Computed values

r2SCAN+D3(BJ) run on rhombohedral Sb2Se2Te (R-3m) finished: mean atomic volume = 28.8 Å^3/atom [experiment: Sb2Se2Te (R3m): volume = 28.79 Å³/atom (diffraction)]
PET-MAD-S 1.6+D3(BJ) (machine-learned potential) run on cubic ScRhTe (F-43m), +0.75% (001) biaxial strain finished: mean atomic volume = 20.5 Å^3/atom
PET-OMAD-S (machine-learned potential) run on orthorhombic ordered Ba0.5Sr0.5IrGe3 (Amm2) finished: mean atomic volume = 20.3 Å^3/atom
WC run on Pd2AuZn6 (P-62m) finished: DOS near EF (about ±0.2 eV) = 0.305 states/eV per atom
SOGGA run on hexagonal CsKPdGe2 (P-6m2) finished: lowest zone-center optical phonon frequency (negative if imaginary) = 18.11 cm⁻¹
HISS+SOC run on rhombohedral ordered Ge0.375Si0.625 (R3m), constrained to the Sn3Si5 lattice finished: theoretical band-gap energy = 1.06 eV
r2SCAN+SOC run on monoclinic Na2AcYS4 (P2/m) finished: hole effective mass mh* harmonically averaged over directions = 0.778 m0
PET-OMat-S (machine-learned potential) run on tetragonal Mg4AuGa (I422) finished: second-order elastic constant C44 = 21.72 GPa, ν_VRH = 0.348, longitudinal wave velocity of the polycrystalline aggregate = 4.042 km/s, transverse acoustic velocity vT in polycrystalline form = 1.950 km/s, θD from the mean sound velocity = 238.6 K
PBEsol+DMFT run on VSn2S5Se (P3m1) finished: max. long-lived d moment (PM state) = 1.102 μ_B, highest instantaneous on-site magnetic moment of the d electrons = 2.003 μ_B, mass enhancement factor = 2.048
PBEsol+U run on tetragonal LaLuCu2O2Se2 (P4mm), +2% (100) biaxial strain finished: theoretical lowest direct bandgap = 1.021 eV
hybrid DFT (HSE06) run on tetragonal ordered TiGa0.2Al0.8 (P4/mmm) finished: theoretical band-gap energy = 0.00 eV
PBEsol+DMFT run on orthorhombic ordered Hf0.5Ti0.5WO4 (Cmmm) finished: max. long-lived d moment (PM state) = 0.056 μ_B, highest instantaneous on-site magnetic moment of the d electrons = 1.159 μ_B, mass enhancement factor = 1.018
DFT-PBEsol run on rhombohedral NaLi2P (R3m) finished: formation energy from the elements = -0.52 eV per atom
hybrid DFT (HSE06) run on trigonal RbAgPbF6 (P312) (remark: without LO-TO splitting) finished: highest optical phonon frequency at Γ = 514 cm⁻¹
DFT (LDA) run on WC-type zirconium monosulfide, +1% (10-10) biaxial strain finished: DOS near EF (about ±0.2 eV) = 0.121 states/eV per atom, strain energy = 2.864 meV/atom, average in-plane stress (σxx + σyy)/2 (tensile > 0) = 2.840 GPa
hybrid DFT (HSE06) run on cubic Rb2CaZnF6 (Fm-3m) finished: formation energy from the elements = -3.13 eV per atom
DFT (LDA) run on tetragonal LaSi2NbO8 (I-4m2) finished: mean atomic volume = 11.6 Å^3/atom
PBEsol+D4 run on rhombohedral KAlSbH (R3m), +2% (0001) biaxial strain finished: theoretical band-gap energy = 1.75 eV
PET-MAD-S 1.6 (machine-learned potential) run on monoclinic ordered Lu2Te2.5S0.5 (Pm) finished: transverse acoustic velocity vT in polycrystalline form = 1.707 km/s, θD from the mean sound velocity = 177.9 K
Tersoff (force field) run on orthorhombic ordered Si0.5Ge0.5 (Iba2) finished: highest Γ-point phonon frequency of the simulation cell = 456.4 cm⁻¹, alloy formation energy referenced to the Ia-3 phases of silicon and germanium = 8.932 meV/atom
HISS run on triclinic TiAgF6 (P-1), +1.5% equibiaxial strain in (001), other strain components zero finished: lowest zone-center optical phonon frequency (negative if imaginary) = 26.23 cm⁻¹
DFT-PBEsol run on tetragonal ordered Mg3Al0.5In0.5 (P4/mmm) finished: DOS near EF (about ±0.2 eV) = 0.425 states/eV per atom
DFT (r2SCAN) run on orthorhombic SnSi5 (Imm2) finished: theoretical band-gap energy = 0.50 eV
hybrid DFT (HSE06) run on V2MoCr (F-43m), +1.5% biaxial strain in the (001) plane (remark: without LO-TO splitting) finished: highest optical phonon frequency at Γ = 320 cm⁻¹
hybrid DFT (HSE06) run on monoclinic BaYZn4 (C2/m) finished: theoretical band-gap energy = 0.00 eV
DFT (r2SCAN) run on tetragonal Ti3ZnCo2 (P4/mmm) finished: mean atomic volume = 13.6 Å^3/atom
DFT (LDA) run on cubic MnCo (Pm-3m) finished: net magnetization = 1.95 Bohr magnetons per atom
DFT-PBEsol run on tetragonal ordered Cs1.5K0.5Se (P-4m2) finished: lowest zone-center optical phonon frequency (negative if imaginary) = 41.10 cm⁻¹, average electronic part of the relative permittivity = 3.621, κl,avg (300 K) = 0.572 W/m·K, κ_lat ⊥ c at room temperature = 0.589 W/m·K, lattice thermal conductivity κL along c at room temperature = 0.537 W/m·K, orientation-averaged phonon thermal conductivity at room temperature for isotopically pure material = 0.572 W/m·K
rVV10 run on KSnFI2 (P21/m) finished: theoretical band-gap energy = 2.38 eV
BEEF-vdW run on MoCu3Al2 (P4/mmm) finished: second-order elastic constant C33 = 160.1 GPa, second-order elastic constant C44 = 122.7 GPa, ν_VRH = 0.286, longitudinal wave velocity of the polycrystalline aggregate = 5.819 km/s, transverse acoustic velocity vT in polycrystalline form = 3.188 km/s, θD from the mean sound velocity = 444.1 K
DFT (r2SCAN) run on cubic Rb2PbZnF6 (Fm-3m) finished: mean atomic volume = 17.4 Å^3/atom
DFT (r2SCAN) run on BaTe (Pm-3m) finished: mean atomic volume = 38.2 Å^3/atom [experiment: BaTe (Fm-3m): volume = 42.62 Å³/atom (diffraction)]